Calculated properties

hcp Fe (P6$_{3}$/mmc)
functional: SevenNet-l3i5 (machine-learned potential)
atomic volume: 10 Å³ per atom
measured: Fe (Im-3m): volume 11.73 Å³/atom (diffraction)

In4P3As (Cm), -1% biaxial strain in the (010) plane
functional: GGA-PBEsol
lattice parameter along the a axis: 13.77 Å
unit-cell edge length b: 4.227 Å
unit-cell parameter c: 7.188 Å
calculated density: 5.056 g/cm^3
⟨d$_{NN}$⟩: 2.540 Å
minimum first-shell distance around In: 2.523 Å

β-PbO$_{2}$ (P4$_{2}$/mnm)
functional: GGA-PBEsol
theoretical band gap E$_{g}$: 0.0 eV
measured: optical gap 1.7 eV (β)

monoclinic Ge$_{8}$S$_{3}$Se$_{4}$Te (Pm), shear strain of +1.5% between the [001] and [010] directions
functional: PBE0@PBE
theoretical E$_{g}$^dir: 1.643 eV

orthorhombic LuV$_{4}$Sn$_{2}$ (Pnnm)
functional: GGA-PBE
magnetic moment per atom: 0.3 Bohr magnetons per atom

Heusler FeCo$_{2}$In (Fm$\bar{3}$m), P = 6 GPa
functional: GGA-PBEsol
lattice parameter along the a axis: 5.824 Å
calculated density: 9.702 g/cm^3
⟨d$_{NN}$⟩: 2.522 Å
minimum first-shell distance around In: 2.522 Å
distance from In to its farthest first-shell neighbor: 2.522 Å
change in cell volume: -2.963 %
measured: FeCo2In (Fm-3m) at ambient pressure: a = 5.716 Å (diffraction)

HgZnCl$_{4}$, isolated sheet, uniaxially strained in-plane by +3%, normal to a shortest lattice vector
functional: r2SCAN+rVV10
electron affinity (EA): 5.0 eV

moganite (SiO2) (C2/c)
functional: r²SCAN
orientationally averaged effective hole mass (harmonic average): 3.081 m_0

tetragonal Sr$_{2}$ZrRuO$_{6}$ (I4/m), +3.6% strain applied along the [100] axis
functional: WC
magnetic moment per atom: 0.2 Bohr magnetons per atom

epsilon-Ag3Sn (Pmmn), +0.8% biaxial strain in the (010) plane
functional: GGA-PBE
density of states within about 0.2 eV of the Fermi energy: 0.281 states/eV per atom
strain energy per atom: 0.851 meV/atom
average in-plane stress (σ$_{xx}$ + σ$_{yy}$)/2 (tensile > 0): 0.902 GPa

monoclinic In$_{3}$GaSe$_{4}$ (Pm)
functional: LDA
remark: doubtful: the gap is so narrow that the bands may be inverted
electron effective mass m*: 0.06 m_0

trigonal ZrSi$_{5}$C$_{6}$ (P3m1)
functional: SevenNet-0 (machine-learned potential)
heat of formation: -0.2 eV/atom

orthorhombic Ir$_{3}$CrO$_{6}$ (Cmmm)
functional: r²SCAN
maximum spin magnetic moment on a single atom: 3.600 Bohr magnetons

cubic Mg$_{2}$VO$_{4}$ (Fd$\bar{3}$m), treated as non-magnetic
functional: LDA
remark: doubtful: the average over energy may be far from the value at the Fermi level itself, and can even change the other way
density of states within about 0.4 eV of the Fermi energy: 0.606 states/eV per atom

rhombohedral LaScO$_{3}$ (R$\bar{3}$c), fixed LaAlO$_{3}$ cell
functional: LDA (VWN)
theoretical E$_{g}$^dir: 4.396 eV
measured: unstrained LaScO3 (Pnma): band gap 6.0 eV (onset of optical conductivity)

tetragonal SrNi$_{2}$As$_{2}$ (I4/mmm)
functional: MACE-MPA-0 (machine-learned potential)
atomic volume: 18 Å³ per atom

wurtzite ZnS, initially wurtzite
functional: LDA
E − E(P63mc, form 1): 1.99 meV/atom

β-Sn$_{3}$N$_{4}$, under biaxial strain of -2% in the (0001) plane
functional: GGA-PBE
remark: doubtful: the gap is so narrow that the bands may be crossed or inverted
theoretical band gap E$_{g}$: 0.1 eV
measured: unstrained Sn3N4 (γ, spinel, Fd-3m): band gap 1.6 eV (direct, approximate)

tetragonal Co$_{3}$Fe (P4/mmm), fixed Pt$_{3}$Fe cell
functional: GGA-PBEsol
magnetic moment per atom: 1.2 Bohr magnetons per atom

rock-salt InN (Fm-3m)
functional: GGA-PBE
remark: without LO-TO splitting
ω$_{max}$(Γ): 251 1/cm
measured: InN (F-43m): highest zone-centre phonon 457 cm⁻¹ (film, Raman scattering)

TiMo3Te8 (Imm2)
functional: rev-vdW-DF2
heat of formation: -0.3 eV/atom

GaAlS3 (C2/m)
functional: SevenNet-0 (machine-learned potential)
bulk modulus B: 73 GPa

CoIr (R-3m), on the lattice of CoFe
functional: r²SCAN
theoretical band gap E$_{g}$: 0.0 eV

hexagonal MoN (P$\bar{6}$2m)
functional: GGA-PBE
calculated density: 8.398 g/cm^3
⟨d$_{NN}$⟩: 2.035 Å
lattice parameter along the a axis: 5.143 Å
unit-cell parameter c: 2.847 Å
Mo-site bond distance averaged over the first neighbor shell: 2.108 Å
measured: MoN (hexagonal): density 9.2 g/cm³ (298 K)

Pt4Pd2GeSi2 (Immm), +3% uniaxial strain along [010], other dimensions held
functional: GGA-PBE
density of states within about 0.2 eV of the Fermi energy: 0.340 states/eV per atom
strain energy per atom: 10.78 meV/atom
uniaxial stress σ (positive in tension): 6.778 GPa

cubic Cu$_{2}$O (Pn$\bar{3}$m)
functional: PET-OMat-S (machine-learned potential)
remark: without LO-TO splitting
ω$_{max}$(Γ): 617 1/cm
measured: highest zone-centre phonon 79 meV (Γ4- (Γ15-) mode)

tetragonal GeSc$_{2}$Se$_{4}$ (I$\bar{4}$m2)
functional: B3PW91
theoretical E$_{g}$^dir: 1.851 eV

Ta2Cr3CN4 (Amm2)
functional: GGA-PBEsol
atomic volume: 9 Å³ per atom

cubic Ti$_{4}$CN$_{3}$ (Pm$\bar{3}$m), P = 7.5 GPa
functional: PET-MAD-S 1.6 (machine-learned potential)
atomic volume: 9 Å³ per atom

MnBi$_{2}$Te$_{4}$, isolated sheet
functional: GGA-PBEsol
IP: 4.7 eV

tetragonal PtS, (001) plane strained biaxially by +1.5%, remaining dimensions unchanged
functional: GW (G₀W₀@PBE)
theoretical band gap E$_{g}$: 1.3 eV
measured: unstrained PtS (P42/mmc): optical gap 0.8 eV (298 K)

trigonal NbWMo$_{2}$S$_{8}$ (P3m1), under biaxial strain of +0.75% in the (0001) plane
functional: PBE+D3(BJ)
remark: doubtful: the average over energy may be far from the value at the Fermi level itself, and can even change the other way
density of states within about 0.4 eV of the Fermi energy: 0.189 states/eV per atom